DFT results

formula & space group & case & experiment & method & remark & result \\
\hline
SrYAg$_2$ & #123 & - & - & PBEsol & - & (ρλ)_ab 11.08 10⁻¹⁶ Ω m²; c-axis resistivity–mean free path product 13.28 10⁻¹⁶ Ω m²; polycrystalline Poisson's ratio ν (Hill average) 0.294; longitudinal sound velocity v$_l$ (polycrystalline) 3.501 km s⁻¹; polycrystalline transverse sound velocity 1.891 km s⁻¹; Debye temperature (elastic) 213.3 K \\
AuAsO$_4$ & #82 & - & - & HSE06 & - & theoretical E$_{gap}$ 3.74 eV \\
Cs3GaF6 & P-1 & - & - & PBEsol & - & Debye temperature (elastic) 137.8 K \\
Ta9Sn2Pb & C2/m & - & - & PET-OMAD-S (machine-learned potential) & - & volume 18.4 Å³ per atom \\
Y$_2$Br$_4$ICl & #8 & - & - & MACE-MPA-0+D3(BJ) (machine-learned potential) & - & volume 35.8 Å³ per atom \\
beta-GaS & - & applied [1$\bar{1}$00]–[0001] shear of +3.6% & unstrained GaS (P63/mmc): smallest direct gap = 2.79 eV (powder, diffuse reflectance) & r2SCAN+rVV10 & - & theoretical min. direct gap 2.234 eV \\
Ca$_2$SnSe$_3$ & #164 & - & - & OFR2 & - & average electron effective mass 0.26 mₑ \\
LaY$_4$Ag & #123 & - & - & HSE06 & - & bulk elastic modulus 39 GPa \\
Ga2AlPAs2 & Cm & - & - & LDA & - & theoretical E$_{gap}$ 1.28 eV \\
Na$_3$TeO$_3$F$_3$ & #146 & at 6 GPa & - & HSE06 & - & unit-cell parameter a 5.546 Å; crystal density 4.083 g cm⁻³; mean NN distance 1.999 Å; volume change -9.907 % \\
In$_4$Al$_2$AsPSb$_4$ & #5 & - & - & TASK & - & theoretical E$_{gap}$ 0.89 eV \\
CSi9 & I-4 & - & - & PBEsol & - & average electron effective mass 0.26 mₑ \\
Al$_4$BAs$_3$Bi$_2$ & #160 & lattice fixed to that of Al$_4$BAs$_3$Sb$_2$ & - & HSE12 & - & theoretical E$_{gap}$ 0.00 eV \\
LiAg$_2$Al & #225 & - & - & r2SCAN+SOC & - & average DOS within approximately ±0.2 eV of the Fermi level 0.259 states/eV per atom; average electron speed at the Fermi level 12.68 10⁵ m/s \\
Pd$_3$Zn$_2$Al & #65 & - & - & r2SCAN & - & lowest zone-center optical phonon frequency (negative if imaginary) 37.31 cm-1 \\
TiZrC & #156 & - & - & PBEsol & - & ΔH$_f$ -0.61 eV per atom \\
tetragonal zircon BiVO$_4$ & - & - & highest zone-centre phonon = 858 cm⁻¹ (Raman) & r2SCAN & without LO-TO splitting & highest-frequency Γ mode without LO–TO splitting 877 cm-1 \\
CaAl2SnO6 & R3 & - & - & r2SCAN & - & bulk elastic modulus 176 GPa \\
PtGa & #194 & - & - & CHGNet 0.3.0 (machine-learned potential) & - & volume 17.2 Å³ per atom \\
CsRbLa2O4 & P-6m2 & - & - & N12 & doubtful: it includes the strain energy of another functional's geometry & ΔH$_f$ -2.55 eV per atom \\
ordered Sr$_{0.5}$Ca$_{0.5}$I$_2$ & #10 & under biaxial strain of -2% in the (100) plane & - & r2SCAN+D3(BJ) & - & lowest zone-center optical phonon frequency (negative if imaginary) 39.61 cm-1 \\
SnPtS$_2$Se$_2$ & #156 & - & - & optB88-vdW & doubtful: it includes the strain energy of another functional's geometry & ΔH$_f$ -0.41 eV per atom \\
Cs$_6$H$_4$IBr & #12 & - & - & DD-RSH-CAM & - & theoretical E$_{gap}$ 5.29 eV \\
Cs$_2$Na$_3$LiF$_6$ & #5 & - & - & LDA & - & theoretical E$_{gap}$ 5.97 eV \\